DFT results

Calculations on In3P2As [I-4m2, #119] with GFN1-xTB (tight binding) yield a volume of 27 Å3/atom. Calculations on PbSnHfZrO6 [F-43m, #216] with DFT-PBEsol yield a volume of 14 Å3/atom. Calculations on TiSiC2 [P3m1, #156] (-0.8% biaxial strain in the (11-20) plane) with DFT (LDA) yield a volume of 11 Å3/atom. Calculations on Ag2ZnSiSe4 [I-4] with DFT-PBE yield a volume of 25 Å3/atom. Calculations on In3GaSe3S [P3m1, #156] (at 2 GPa) with PBE+D3(BJ) yield a volume of 26 Å3/atom. Calculations on CdZn3Se3Te [Cm] (-3.6% uniaxial strain along [010]) with MACE-MPA-0 (machine-learned potential) yield a volume of 26 Å3/atom. With rev-vdW-DF2, we obtain for CdSnSbBi [Pmm2, #25] (-2% biaxial strain in the (100) plane) a volume of 28 Å3/atom. Calculations on WZrSe4 [P-6m2, #187] with GFN1-xTB (tight binding) yield a volume of 21 Å3/atom. Calculations on NaTi2Mn6O13 [R-3] with PBE+U yield a volume of 12 Å3/atom. Calculations on Na2TaNbO6 [R3] with SevenNet-0 (machine-learned potential) yield a volume of 12 Å3/atom. With DFT (LDA), we obtain for silver copper sulfide (AgCuS) [Cmcm, #63] a volume of 17 Å3/atom. In the lab, AgCuS (Cmcm) shows a volume of 18.00 Å³/atom (diffraction). With DFT-PBE, we obtain for Al2AsSb [P-4m2, #115] a volume of 27 Å3/atom.